DFT results

At the DFT (PBEsol) level, LuYAl2O6 (space group P4/mmm, no. 123) (pressure: 1.5 GPa) shows an atomic volume of 9.9 Å³/atom.
At the DFT (PBE) level, PtNiGeSi (space group P21/m, no. 11) ([100] axis strained uniaxially by +2%) shows an atomic volume of 14.7 Å³/atom.
According to SCAN, antimony (space group P63/mmc, no. 194) has an atomic volume of 26.4 Å³/atom. In the lab, it shows a volume of 25.11 Å³/atom (diffraction).
According to PET-OMat-S (machine-learned potential), Ba2SrZr3O9 (space group Cmmm, no. 65) (pressure: 5 GPa) has an atomic volume of 14.5 Å³/atom.
At the PBE+U level, Ca3CoNiO6 (space group R-3c, no. 167) shows an atomic volume of 11.5 Å³/atom.
According to DFT (PBE), KLiTa2O6 (space group Pmm2, no. 25) has an atomic volume of 12.9 Å³/atom.
According to DFT (r2SCAN), Sc2In3AlN6 (space group Fmmm, no. 69) (ordering with Fmmm symmetry, 67% of pairs unlike) has an atomic volume of 11.6 Å³/atom.
At the DFT (PBE) level, Hf2ZrTiN4 (space group Cmmm) shows an atomic volume of 11.2 Å³/atom.
At the PET-MAD-S 1.6 (machine-learned potential) level, H4NF-I shows an atomic volume of 10.0 Å³/atom. Experimentally, H4NF (P63mc) has a volume of 10.17 Å³/atom (diffraction).
According to DFT-LDA, Sc2TaNbAg4 (space group Pmm2, no. 25) has an atomic volume of 17.0 Å³/atom.
At the EAM (force field) level, tungsten (ε_biax = -4.5% in the (001) plane) shows an atomic volume of 15.1 Å³/atom. In the lab, unstrained W (Im-3m) shows a volume of 15.85 Å³/atom (diffraction).
At the PBE+D3(BJ) level, Sb2SSeTe (space group R3m) (+1.5% biaxial strain in the (0001) plane) shows an atomic volume of 27.2 Å³/atom.